DFT results

La2FeAlO6 [Fm-3m, #225]
functional: r2SCAN
volume: 11.4 Å³/atom

Ca3NCl3 [Pm-3m, #221], pressurized to 1 GPa
functional: PBE+D3(BJ)
theoretical band gap: 1.41 eV

Sb4S3Se3 [P2/m, #10]
functional: r2SCAN
remark: doubtful: the gap is so narrow that the bands may be inverted
mean electron mass: 0.17 m_e

Ga-III
functional: r2SCAN
density of states within about 0.2 eV of the Fermi level: 0.360 states/eV per atom
mean Fermi velocity: 16.97 10⁵ m/s
elastic constant C11: 63.17 GPa
elastic constant C12: 51.04 GPa
elastic constant C13: 61.01 GPa
elastic constant C33: 53.10 GPa

TaNb2P3 [I4/mmm]
functional: PBE
volume: 16.3 Å³/atom

Co3PtNi3 [R3m], +1% uniaxial strain along [0001]
functional: PBEsol
volume: 11.4 Å³/atom

WMoSe4, 2D sheet
functional: HSE06@PBE
electron affinity: 3.28 eV

In2GaAlO6 [Cm, #8], -1% uniaxial strain parallel to [010]
functional: PBEsol
longest distance from In to its first shell of neighbours: 2.313 Å
mean transverse strain: 0.269 %

PtNi3SiGe3 [Pm, #6]
functional: PBE
remark: doubtful: it includes the strain energy of another functional's geometry
energy of formation: -0.38 eV/atom

h-TiAl2
functional: PET-OMat-S (machine-learned potential)
volume: 15.9 Å³/atom
expt.: volume 16.09 Å³/atom (diffraction)

Mg4VN4 [P-43m, #215], +2.4% biaxial strain in (001), no Poisson relaxation
functional: PBEsol
density of states within about 0.2 eV of the Fermi level: 0.335 states/eV per atom
spin polarisation near the Fermi level: 99.83 %
largest spin moment on one atom: 1.012 μB
energy relative to the unstrained cell: 13.11 meV/atom
mean in-plane stress, positive in tension: 7.026 GPa

Ca2HfZrO6 [Fm-3m, #225]
functional: PBE
volume: 14.0 Å³/atom

Sc2AlGaN4 [P4/mmm]
functional: HSE06
theoretical smallest direct gap: 1.842 eV

SnSiSe4 [C2]
functional: r2SCAN
hole mass (harmonic mean over directions): 1.041 m_e

MnFe2Pt3Ni6 [Pmm2, #25]
functional: PBE
net moment: 1.21 μB/atom

Tb2BiO2 [I4/mmm], -1.5% biaxial strain in the (100) plane
functional: PBE
net moment: 2.37 μB/atom

SrCaAsI [Pmm2, #25]
functional: PBE0
theoretical band gap: 2.04 eV

MgTiO3 [C2/m, #12], +1% biaxial strain parallel to (001)
functional: PBEsol
remark: doubtful
mean electron mass: 4.91 m_e

Li2CoCl4 [Cmmm, #65], +0.5% uniaxial strain parallel to [010]
functional: r²SCANh
remark: doubtful: the cells may differ in a second way, such as a distortion that only some of them made, so their differences needn't come from the stated change
theoretical band gap: 3.10 eV

Al2GaP2As [P3m1, #156]
functional: GW (G0W0@PBE)
theoretical band gap: 1.65 eV

Hf3SnO8 [Amm2, #38]
functional: PBEsol
volume: 11.0 Å³/atom

Cr4GaAlC2 [P-6m2, #187]
functional: PBEsol
density of states within about 0.2 eV of the Fermi level: 0.792 states/eV per atom

In3GaAsBi3 [Pmm2, #25]
functional: AM05
energy of formation: 0.00 eV/atom

InGa2As3 [Imm2, #44]
functional: MACE-MPA-0 (machine-learned potential)
lowest optical phonon at the zone centre (negative if imaginary): 59.77 cm⁻¹